DFT results

Compound & Symmetry & Case & lab value & Method & Remark & Result \\
\hline
Ba3P & P63/mcm & pressurized to 4 GPa & - & DFT-r2SCAN & - & density of states within about 0.2 eV of the Fermi level 0.846 states/eV per atom \\
HfO6RuSr2 & I4/m & - & - & AM05 & - & density of states within about 0.2 eV of the Fermi level 0.288 states/eV per atom; spin polarisation near the Fermi level -86.55 %; largest spin moment on one atom 1.314 μB \\
CdI2-type MgBr2 & P-3m1 & -0.5% biaxial strain in the (0001) plane & - & PET-OMat-S+D3(BJ) (machine-learned potential) & - & energy relative to the unstrained cell 0.329 meV/atom; mean in-plane stress, positive in tension -0.409 GPa \\
Co3Mn & P63/mmc & - & - & DFT-PBEsol & doubtful: the run may have ended in a false, metastable or unconverged electronic or spin state & volume 10.0 Å³/atom \\
In2TeSe & Cm & -1.6% uniaxial strain along [100] & - & PBE+D4 & - & volume 32.3 Å³/atom \\
MoS4Zr & Cmmm & - & - & DFT-PBE & - & energy of formation -0.96 eV/atom \\
ordered InSbSe1.5Te1.5 & Imm2 & under uniaxial strain of -3% in the [001] direction & - & PET-MAD-S 1.6 (machine-learned potential) & - & energy relative to the unstrained cell 2.952 meV/atom; uniaxial stress, positive in tension -1.059 GPa \\
ordered MoS0.5Se1.5 & - & atomically thin sheet & - & rev-vdW-DF2 & doubtful & ionization energy 5.34 eV \\
Cr2F5 & C2/c & - & volume 12.87 Å³/atom (diffraction) & revPBE & - & volume 13.4 Å³/atom \\
ordered In0.75Ga0.25Te0.5Se0.5 & - & atomically thin sheet, in-plane uniaxial ε = +2%, ⊥ shortest lattice translation, other dimensions kept constant & - & PBE+D3 & - & hole mass (harmonic mean over directions) 2.781 m_e \\
B4ReTh & Cmmm & - & - & DFT (LDA) & - & density of states within about 0.4 eV of the Fermi level 0.277 states/eV per atom \\
FeO3Y & Pm-3m & - & - & DFT-r2SCAN & - & density of states within about 0.2 eV of the Fermi level 0.336 states/eV per atom; spin polarisation near the Fermi level -46.32 %; largest spin moment on one atom 3.329 μB \\